Simulation summary

ZrMn4Al8 (space group I4/mmm)
functional: MACE-MPA-0 (machine-learned potential)
elastic stiffness c44: 62.82 GPa

platinum (Pt)
functional: SCAN
elastic stiffness c44: 40.07 GPa
measured: C44 = 76.5 GPa (single crystal, 300 K)

tetragonal ordered Sn0.75Si0.25 (space group P-4m2)
functional: GGA-PBEsol
elastic stiffness c44: 33.07 GPa
Hill-averaged Poisson ratio: 0.272
Vickers hardness HV from an empirical formula: 4.053 GPa
polycrystalline longitudinal sound velocity: 4.060 km/s
vt (polycrystal): 2.273 km/s
elastic-constant Debye temperature TD: 240.6 K

trigonal Pb3ZrTi2O9 (space group P-3m1)
functional: MACE-MPA-0 (machine-learned potential)
elastic stiffness c44: 54.20 GPa

hexagonal LiNbF3 (space group P63/mmc)
functional: PET-OMat-S (machine-learned potential)
elastic stiffness c44: 8.15 GPa

rhombohedral TiSn3S8 (space group R-3m)
functional: MACE-MPA-0 (machine-learned potential)
elastic stiffness c44: 22.89 GPa
Hill-averaged Poisson ratio: 0.267
polycrystalline longitudinal sound velocity: 4.580 km/s
vt (polycrystal): 2.582 km/s
elastic-constant Debye temperature TD: 301.1 K

tetragonal ordered Mg0.2Zn0.8O (space group I-4m2)
functional: rigid-ion Morse (force field)
elastic stiffness c44: 66.10 GPa

trigonal InBP2 (space group P3m1)
functional: PET-OMAD-S (machine-learned potential)
elastic stiffness c44: 44.46 GPa

trigonal ordered GaTe0.25Se0.25S0.5 (space group P3m1)
functional: SevenNet-0+D3(BJ) (machine-learned potential)
elastic stiffness c44: 7.21 GPa

half-Heusler TaFeSb
functional: GGA-PBE
elastic stiffness c44: 75.06 GPa
Hill-averaged Poisson ratio: 0.284
polycrystalline longitudinal sound velocity: 5.106 km/s
vt (polycrystal): 2.803 km/s
elastic-constant Debye temperature TD: 357.8 K

NbN (space group Fm-3m), on the lattice of ZrN
functional: GGA-PBEsol
elastic stiffness c44: 73.77 GPa
Hill-averaged Poisson ratio: 0.279
polycrystalline longitudinal sound velocity: 6.592 km/s
vt (polycrystal): 3.651 km/s
elastic-constant Debye temperature TD: 532.9 K
measured: unstrained NbN (Fm-3m): C44 = 117 GPa (295 K, neutron scattering), Poisson's ratio = 0.26 (sound velocity), Debye temperature = 363 K (calorimetric, heat capacity); unstrained NbN (hexagonal epsilon-NbN, P63/mmc): longitudinal speed of sound = 8.77 km/s (ceramic, 300 K, ultrasonic interferometry), transverse speed of sound = 4.91 km/s (ceramic, 300 K, ultrasonic interferometry)

La2Ir2I (space group P63/mmc)
functional: PET-OMat-S (machine-learned potential)
elastic stiffness c44: 16.14 GPa
Hill-averaged Poisson ratio: 0.325
polycrystalline longitudinal sound velocity: 3.136 km/s
vt (polycrystal): 1.598 km/s
elastic-constant Debye temperature TD: 172.5 K

trigonal ordered In0.75Ga0.25Te (space group P3m1)
functional: PBE+D3(BJ)
elastic stiffness c44: 11.68 GPa
Hill-averaged Poisson ratio: 0.251

Zn2HgSeTe2 (space group P3m1)
functional: SevenNet-0 (machine-learned potential)
elastic stiffness c44: 11.89 GPa
Hill-averaged Poisson ratio: 0.356
polycrystalline longitudinal sound velocity: 3.085 km/s
vt (polycrystal): 1.457 km/s
elastic-constant Debye temperature TD: 157.4 K

rhombohedral ordered Mg0.5Zn0.5GeO3 (space group R3)
functional: MACE-MPA-0 (machine-learned potential)
elastic stiffness c44: 86.38 GPa
Hill-averaged Poisson ratio: 0.273
polycrystalline longitudinal sound velocity: 7.464 km/s
vt (polycrystal): 4.170 km/s
elastic-constant Debye temperature TD: 644.2 K

tetragonal ordered Ge0.5Si0.5S2 (space group P-4m2)
functional: SevenNet-l3i5+D3(BJ) (machine-learned potential)
elastic stiffness c44: 9.64 GPa
Hill-averaged Poisson ratio: 0.259